Simulation summary

At the PBE level, InWO$_2$ (#166) (remark: doubtful) shows a Fermi-surface average of v$_F$ of 6.371 10⁵ m/s.
At the PBEsol level, Cu3Au-type PdCu$_3$ shows a crystal density of 10.11 g/cm³, a nearest-neighbor distance averaged over all atoms of 2.584 Å, a lattice parameter a of 3.654 Å and an avg. NN distance at the Cu site (12 neighbors) of 2.584 Å. In experiments on it, a = 3.662 Å (α', ordered Cu3Au type).
At the PBEsol level, Hg$_4$Se$_3$Te (#156) (remark: doubtful) shows an atomic volume of 30 Å³/atom.
According to AM05, NbMoCSi (#156) (P3m1-ordered, unlike-pair fraction 57%) has an atomic volume of 13 Å³/atom.
According to MACE-MPA-0 (machine-learned potential), a sheet of Ga2TeSe (+2% biaxial strain in its plane) (remark: without LO-TO splitting) has an ω$_{max}$(Γ) of 253 1/cm.
At the PBEsol level, c-Na$_3$PS$_4$ (uniaxially strained by +3% along [111]) shows an atomic volume of 21 Å³/atom. Experimentally, unstrained Na3PS4 (P-421c) has a volume of 21.44 Å³/atom (300 K, diffraction).
At the Vashishta (force field) level, beta-quartz SiO$_2$ ((11$\bar{2}$0) in-plane biaxial strain of -2.4%) shows an atomic volume of 13 Å³/atom. Experiment gives unstrained SiO2 (P6222) a volume of 13.23 Å³/atom (diffraction).
At the LDA level, a 2D sheet of TiSeTe (uniaxial ε = -1% along the shortest lattice translation) shows a near-Fermi-level density of states (DOS, window half-width ≈ 0.2 eV) of 0.459 states/eV per atom, a strain-induced change in total energy of 0.589 meV atom⁻¹ and an in-plane uniaxial stress (+ tensile, − compressive) of -0.518 N/m.
According to rev-vdW-DF2, GeBi$_3$SbS$_7$ (#156) ((0001) in-plane biaxial strain of -1%) has an atomic volume of 24 Å³/atom.
At the PBEsol level, TaNb$_5$N$_6$ (#189) (biaxially strained by +1.6% in the (0001) plane, cell otherwise fixed) shows a nearest-neighbor distance averaged over all atoms of 2.206 Å, a min. Ta–1NN distance of 2.199 Å and a largest Ta–ligand distance in the first coordination shell of 2.199 Å.
According to PET-OMat-S (machine-learned potential), LaCeBr$_6$ (#174) (uniaxially strained by +2% along [11$\bar{2}$0]) has an atomic volume of 32 Å³/atom.
According to PBE, InGaAsBi (Pmm2) (remark: doubtful) has a near-Fermi-level density of states (DOS, window half-width ≈ 0.2 eV) of 0.068 states/eV per atom.
At the PET-MAD-S 1.6 (machine-learned potential) level, ZrPtGe (#215) shows a bulk modulus K of 105 GPa.
According to PET-MAD-S 1.6+D3(BJ) (machine-learned potential), Sc$_5$AlN$_6$ (#12) has a lowest zone-center optical phonon frequency (negative if imaginary) of 185.4 1/cm.
According to PBEsol, WMo2Pt6 (C2/m) (-2.4% uniaxial strain along [001], other dimensions held) has a near-Fermi-level density of states (DOS, window half-width ≈ 0.2 eV) of 0.535 states/eV per atom, a strain-induced change in total energy of 17.07 meV atom⁻¹ and a uniaxial normal stress (compression negative) of -15.66 GPa.
At the LDA level, HfTe$_2$ (#164) (under an applied pressure of 8 GPa) shows a calculated band-gap energy of 0.0 eV.
At the PBE level, SrNbAsO6 (P312) (remark: doubtful) shows a hole effective mass (harmonic mean over directions) of 6.891 m0.
At the PBEsol level, InAlSb$_2$ (#115) shows a crystal density of 5.026 g/cm³, a nearest-neighbor distance averaged over all atoms of 2.716 Å, a lattice parameter a of 4.482 Å, a lattice constant c of 6.336 Å and an avg. NN distance at the Al site (4 neighbors) of 2.687 Å.
According to PBEsol, Zr$_5$TiN$_6$ (#12) (uniaxially strained by +1.5% along [001]) has a calculated band-gap energy of 0.0 eV.
According to PBE, Hf$_2$IrAgSn$_2$ (#160) (uniaxially strained by -0.8% along [1$\bar{1}$00]) has a hole effective mass (harmonic mean over directions) of 0.466 m0.
At the PBEsol level, GaAl3N4 (C2/m) shows a lattice parameter a of 10.30 Å, a unit-cell edge length b of 3.303 Å, a lattice constant c of 10.30 Å, a crystal density of 4.244 g/cm³, a nearest-neighbor distance averaged over all atoms of 1.903 Å and a conventional unit cell angle β of 112.5 °.
At the PBEsol level, PbMg$_3$S$_4$ (#160) (under an applied pressure of 1.5 GPa) shows a lattice parameter a of 4.003 Å, a lattice constant c of 42.04 Å, a crystal density of 3.486 g/cm³, a nearest-neighbor distance averaged over all atoms of 2.468 Å, a min. Mg–1NN distance of 2.421 Å and a largest Mg–ligand distance in the first coordination shell of 2.457 Å.
At the MACE-MPA-0 (machine-learned potential) level, MgCdAlGa3Se8 (R3m) shows an elastic tensor component C$_{44}$ of 17.18 GPa, a Poisson's ratio (Voigt–Reuss–Hill average) of 0.352, a polycrystalline longitudinal sound velocity of 4.138 km s⁻¹, a polycrystalline transverse sound velocity of 1.979 km s⁻¹ and a Θ$_D$ (elastic) of 231.2 K.
According to PET-OMat-S (machine-learned potential), AuCu I ((001) in-plane biaxial strain of +1%) (remark: without LO-TO splitting) has an ω$_{max}$(Γ) of 186 1/cm.